DFT results

formula	space group	system	theory	remark	result	experimental value
L12 Mn<sub>3</sub>Ir	-	-	PBE	-	lattice constant a 3.687 Å	a = 3.778 Å (L12 ordered cubic)
Ni<sub>3</sub>P (trinickel phosphide)	I-4, #82	-	BEEF-vdW	-	net magnetic moment 0.0 μB per atom	-
Heusler Ru<sub>2</sub>TiSn	Fm-3m, #225	-	SCAN	-	formation energy -0.7 eV per atom	-
AlN (aluminum nitride)	-	-	optB88-vdW	without LO-TO splitting	highest zone-center phonon frequency 717 cm⁻¹	AlN (F-43m): highest zone-centre phonon 646 cm⁻¹ (film, infrared spectroscopic ellipsometry)
spinel CdSc<sub>2</sub>S<sub>4</sub>	-	with r2SCAN cell and atomic positions	PBEsol with its own U and V	-	calculated band gap 1.5 eV	band gap 2.3 eV (spinel)
cubic sodium chlorate	-	-	revTPSS	-	elastic constant C33 42.0 GPa; elastic constant C44 11.1 GPa; elastic constant C66 11.1 GPa	C44 11.7 GPa (at 298 K, by ultrasonic pulse superposition, on a single crystal)
ZrB<sub>12</sub> (zirconium dodecaboride)	Fm-3m, #225	-	PBE+D3	-	isotropic shear modulus 214 GPa; isotropic Young's modulus 496 GPa; isotropic Poisson's ratio 0.159; elastic constant C11 450 GPa; elastic constant C12 138 GPa; elastic constant C13 138 GPa	C11 443 GPa (low-temperature measurement), C12 129 GPa (low-temperature measurement)
rock-salt vanadium nitride	Fm-3m, #225	-	rVV10	-	longitudinal speed of sound 8.79 km/s; transverse speed of sound 4.85 km/s; Debye temperature 771 K	Debye temperature 527 K (NaCl type, 298 K, diffraction, X-ray Debye-Waller factors)
Heusler Ni<sub>2</sub>ZrAl	-	-	vdW-DF3-opt2	-	formation energy -0.6 eV per atom	-
KEuPSe<sub>4</sub>	P2<sub>1</sub>/m, #11	r2SCAN+rVV10 optimized structure	B3LYP	-	calculated band gap 1.7 eV	optical gap 1.88 eV (at an unstated temperature)
witherite (barium carbonate)	Pnma, #62	-	RPBE	-	calculated least direct gap 4.58 eV	-
chalcopyrite silver indium sulfide	-	-	LDA	-	formation energy -0.4 eV per atom	-
γ-copper iodide	F-43m, #216	-	vdW-DF2	-	longitudinal speed of sound 3.00 km/s; transverse speed of sound 1.49 km/s; Debye temperature 156 K	longitudinal speed of sound 2.797 km/s (zincblende, single crystal, 300 K, Hill average of single-crystal constants, ultrasonic pulse), Debye temperature 181 K (zincblende)
YNiSi<sub>3</sub>	Cmmm, #65	-	r2SCAN+rVV10	-	formation energy -0.7 eV per atom	-
Gd<sub>2</sub>CuO<sub>4</sub> (gadolinium cuprate)	I4/mmm, #139	geometry optimized at the r²SCAN+U level	r2SCAN+U with independent particles and r2SCAN+U's gap	-	electronic permittivity 5.73	electronic permittivity 5.9 (single crystal, in the basal plane, 300 K, infrared reflectance)
chalcopyrite AgFeSe<sub>2</sub>	-	-	BEEF-vdW	in its own antiferromagnetic order	net magnetic moment 0.0 μB per atom	-
TbPO<sub>4</sub> (terbium phosphate)	I4<sub>1</sub>/amd, #141	-	PET-OMat, Reuss's bound at 300 K, on a structure that the potential relaxed and DFT didn't	-	bulk modulus 125 GPa	-
HoMnO3	P63cm	-	HSE06	-	isotropic shear modulus 82.6 GPa; isotropic Young's modulus 214 GPa; isotropic Poisson's ratio 0.295; elastic constant C11 241 GPa; elastic constant C12 116 GPa; elastic constant C13 133 GPa	-
Cs<sub>2</sub>ZnGe<sub>3</sub>Se<sub>8</sub>	P2<sub>1</sub>2<sub>1</sub>2<sub>1</sub>, #19	-	r2SCANh	-	volume 32 Å³ per atom	volume 30.14 Å³/atom (293 K, diffraction)
TlAgTe<sub>2</sub>	I-4m2, #119	-	AM05	-	formation energy 0.0 eV per atom	formation enthalpy -71.51 kJ/mol, or -0.1853 eV/atom (298 K, EMF)
AgCd2GaS4	Pmn21	-	r2SCAN+D3	-	formation energy -0.7 eV per atom	-
Nb<sub>4</sub>AlC<sub>3</sub>	P6<sub>3</sub>/mmc, #194	-	MS2	-	elastic constant C33 362 GPa; elastic constant C44 172 GPa; elastic constant C66 158 GPa	-
olivine lithium manganese phosphate	-	-	r2SCAN+rVV10	in its own antiferromagnetic order	net magnetic moment 0.0 μB per atom	-
auricupride (Cu<sub>3</sub>Au)	-	-	AM05	-	volume 13 Å³ per atom	volume 13.08 Å³/atom (diffraction)